Calculated properties

r²SCAN gives Ta<sub>2</sub>NbAsP<sub>2</sub> [Amm2] ([001] axis strained uniaxially by -3%) a volume of 16.2 Å³ per atom.

r²SCAN gives Mn<sub>2</sub>FeGa [F-43m] ((001) plane strained biaxially by -1%) a volume of 12.4 Å³ per atom.

r²SCAN gives Ga<sub>3</sub>AlPSb<sub>3</sub> [Cm] ((010) plane strained biaxially by +2%) a volume of 27.4 Å³ per atom.

optPBE-vdW predicts that Ti<sub>3</sub>Ir [Cmcm] has a volume of 15.8 Å³ per atom. In the lab, Ti3Ir (Pm-3n) shows a volume of 15.64 Å³/atom (diffraction).

EAM (force field) predicts that WMo<sub>2</sub>Pt [P4<sub>2</sub>/mmc] has a volume of 16.2 Å³ per atom.

LDA gives hexagonal LiO [P63/mmc] a volume of 7.5 Å³ per atom. Experimentally, it has a volume of 8.37 Å³/atom (diffraction).

optB88-vdW predicts that Y2GaTe [R-3m] has a volume of 27.6 Å³ per atom.

r²SCAN predicts that β-TiIr [Pm-3m] has a volume of 14.9 Å³ per atom. As measured, TiIr (P4/mmm) has a volume of 14.74 Å³/atom (diffraction).

r²SCAN predicts that Be2SSe [P-4m2] (at 4 GPa) has a volume of 15.2 Å³ per atom.

PBEsol predicts that V3WSi2 [Fmm2] has a volume of 13.3 Å³ per atom.

SevenNet-0 (machine-learned potential) predicts that Ga<sub>3</sub>AlPN<sub>3</sub> [Pm] ([100] axis strained uniaxially by +1.6%) has a volume of 13.6 Å³ per atom.

PET-OMat-S (machine-learned potential) gives TiFe<sub>3</sub>Al<sub>2</sub> [P4/mmm] a volume of 12.3 Å³ per atom.

r²SCAN gives CaInO<sub>2</sub>Br [C2/m] a volume of 19.0 Å³ per atom.

vdW-DF3-opt1 gives KCs<sub>4</sub>CuO<sub>2</sub>Se [P4/mmm] a volume of 32.8 Å³ per atom.

PET-MAD-S 1.6 (machine-learned potential) predicts that Y6SnSiC2 [Fm-3m] has a volume of 22.7 Å³ per atom.

rVV10 predicts that HfSeTe [P3m1] (+3.6% uniaxial strain along [11-20]) has a volume of 29.0 Å³ per atom.

PBEsol predicts that La<sub>4</sub>N<sub>3</sub> [I4/mmm] has a volume of 20.3 Å³ per atom.

PET-OMAD-S (machine-learned potential) gives InAlN<sub>2</sub> [Pmn2<sub>1</sub>] a volume of 12.7 Å³ per atom.

r²SCAN gives CaPb<sub>3</sub> [Pm-3m] a volume of 29.8 Å³ per atom. Experiment gives it a volume of 29.25 Å³/atom (diffraction).

r²SCAN+D3(BJ) predicts that AlBr<sub>2</sub> [C2/m] (remark: doubtful: it relaxed to a cell whose proportions differ from the given one's by over 8%) has a volume of 32.2 Å³ per atom.

r²SCAN+rVV10+SOC gives MgGeS<sub>2</sub> [P6<sub>3</sub>mc] a volume of 22.6 Å³ per atom.

HSE06 predicts that BaAu<sub>2</sub>Ga<sub>2</sub> [I4/mmm] has a volume of 23.5 Å³ per atom.

r²SCAN predicts that wurtzite beryllium telluride ((0001) plane strained biaxially by -1.2%) has a volume of 22.2 Å³ per atom.

SOGGA gives Ag2HgSnS2Te2 [Fmm2] a volume of 27.7 Å³ per atom.

PBEsol gives TaNbC [P-1] a volume of 13.7 Å³ per atom.

r²SCAN gives K<sub>2</sub>NaAuO [P4/mmm] a volume of 25.3 Å³ per atom.

r²SCAN+D4 gives C5N4 [R3c] (at 0.5 GPa) a volume of 13.6 Å³ per atom.

rMS-RPBEl gives MnRuAl [P4/nmm] a volume of 12.5 Å³ per atom.

PET-MAD-S 1.6+D3(BJ) (machine-learned potential) gives Cs<sub>2</sub>Na<sub>2</sub>Mg<sub>4</sub>As<sub>3</sub>P [I4mm] (at 8 gigapascals) a volume of 22.5 Å³ per atom.

HSE03 gives In2Al2N3P [Cm] (+0.5% uniaxial strain along [001]) a volume of 15.1 Å³ per atom.

PBEsol gives CaPb<sub>2</sub>SnTe<sub>4</sub> [P2/m] ([001] axis strained uniaxially by +2.4%) a volume of 32.7 Å³ per atom.

MACE-MPA-0+D3(BJ) (machine-learned potential) predicts that Ca<sub>6</sub>S<sub>5</sub> [C2/m] has a volume of 24.2 Å³ per atom.